First-principles data

Q: What does r2SCAN give for Fe3GaC (Pm-3m) (remark: doubtful)?
A: The Voigt–Reuss–Hill shear modulus is 80.12 GPa, the Young's modulus E in the Hill approximation is 208.9 GPa, the C11 is 345.6 GPa, the C12 is 93.36 GPa, the C44 is 58.64 GPa and the Poisson's ratio (Voigt–Reuss–Hill average) is 0.304.

Task: estimate the r2SCAN result for orthorhombic hafnium vanadium silicide (HfV₂Si₆) (C222).
Answer: crystallographic density D_x 6.038 g/cm3, average nearest-neighbor distance ⟨d_NN⟩ 2.508 angstrom, unit cell dimension a 4.728 angstrom, unit-cell edge length b 8.078 angstrom, cell parameter along the c axis 6.465 angstrom and mean V-site bond distance (CN = 10) 2.637 angstrom

Q: What does RPBE give for cubic CoCu₂ intermetallic (Fm3̄m)?
A: The D(E) averaged from about 0.2 eV below to about 0.2 eV above E_F is 1.496 states/eV per atom, the ⟨v_F⟩ is 1.948 10⁵ m/s, the DOS spin polarization near E_F is -78.50 % and the maximum atom-resolved spin moment is 1.642 μB.

Q: What does MACE-MPA-0 (machine-learned potential) give for tetragonal CrHfCN (P4/mmm)?
A: The compression modulus is 242 GPa.

Q: What does SevenNet-0 (machine-learned potential) give for tetragonal GeHfO₂S (P4/mmm)?
A: The enthalpy of formation is -1.71 eV/atom.

Task: estimate the CHGNet 0.3.0 (machine-learned potential) result for tetragonal Li₆NBr₃ (I4/m) (under uniaxial strain of -4.5% in the [100] direction).
Answer: E_strained − E_unstrained 1.531 meV/atom and σ_uniaxial (tensile > 0) -0.590 GPa

Q: What does PET-MAD-S 1.6 (machine-learned potential) give for tetragonal Cu₂NF (P4̄m2)?
A: The volume is 11.5 A^3/atom.

Task: estimate the r2SCAN result for cubic perovskite LaAlO₃ (remark: doubtful: it includes the strain energy of another functional's geometry).
Answer: enthalpy of formation -3.68 eV/atom
Experiment gives LaAlO3 (perovskite, R-3c) a formation enthalpy of -1801.6 kJ/mol (298 K).

Task: estimate the HSE06@PBE result for monoclinic cadmium tin bromide (CdSnBr₄) (C2/m) (cell parameters taken from CdSnCl₄).
Answer: calculated smallest valence-to-conduction band gap at the same k-point 3.286 eV

Task: estimate the PBEsol result for wurtzite GaN (P63mc) (-1.5% biaxial strain in the (11-20) plane).
Answer: E_strained − E_unstrained 6.058 meV/atom and average in-plane stress (tensile positive) -5.810 GPa

Task: estimate the PBEsol result for Li2MnN2 (P-3m1).
Answer: frequency of the lowest Γ-point optical mode (negative values denote imaginary frequencies) 317.4 cm^-1

Task: estimate the GFN1-xTB (tight binding) result for CuBr-V (at p = 2 GPa).
Answer: volume 21.4 A^3/atom
Experiment gives CuBr (F-43m) at ambient pressure a volume of 23.09 Å³/atom (diffraction).

Task: estimate the HSEsol result for cubic Rb₂NaSbCl₆ (Fm3̄m) (cell parameters taken from Rb₂CuSbCl₆).
Answer: calculated smallest valence-to-conduction band gap at the same k-point 4.035 eV

Q: What does PBE give for orthorhombic indium aluminum phosphide (InAl₂P₃) (Pmm2) (-1.2% (010) biaxial strain)?
A: The E_strained − E_unstrained is 3.152 meV/atom and the average in-plane stress (tensile positive) is -1.855 GPa.

Task: estimate the rSCAN result for rock-salt SrTe (Fm-3m) (remark: without LO-TO splitting).
Answer: ω_max(Γ) 117 cm^-1

Q: What does PET-OMAD-S (machine-learned potential) give for zinc-blende TiC (F-43m)?
A: The volume is 12.9 A^3/atom.
Experiment gives TiC (Fm-3m) a volume of 10.13 Å³/atom (diffraction).